First-principles data

formula  symmetry  case  lab value  functional  result
Zn₃PI₃  Pm  -  -  GGA-PBEsol  static dielectric constant ε0 9.3
HfAu₂  P6/mmm  -  -  HISS  N(E) within ~0.2 eV of EF 0.361 states/eV per atom; average vF 7.805 10⁵ m/s
CaMnSn  P4/nmm  -  -  optB88-vdW  net magnetic moment μ 0.00 μB per atom
SnGe  P-3m1  -0.8% biaxial strain in the (0001) plane  -  GFN1-xTB (tight binding)  strain energy 0.763 meV atom⁻¹; mean biaxial stress (tension positive) -0.621 GPa
Ba₄SbBiO  I4mm  -  -  PET-OMAD-S (machine-learned potential)  bulk modulus B 31 GPa
AsSe₃S₂F  P1  -  -  rVV10  average volume per atom 24.8 Å³/atom
Mo₂VSi₃  Amm2  -  -  HSE06 hybrid DFT  average volume per atom 13.5 Å³/atom
VAu₄  C2/m  -  VAu4 (I4/m): ordered moment = 1 μB (for V, pulsed-field magnetization)  r2SCAN meta-GGA  N(E) within ~0.4 eV of EF 0.445 states/eV per atom; largest atomic spin magnetic moment 2.446 μ_B
Hf₂H₄Se₃S  Cm  -  -  r2SCAN+D3(BJ)-ATM  mh* (harmonic average over directions) 0.310 mₑ
Mg₆RuIn₂  P-62m  -  -  r2SCAN meta-GGA  average volume per atom 20.9 Å³/atom
HfAuAgZn  F-43m  -  -  SCAN  average volume per atom 16.8 Å³/atom
Nb5Ta2  R-3m  -  -  r2SCAN meta-GGA  intrinsic resistivity at 300 K 23.5 uOhm cm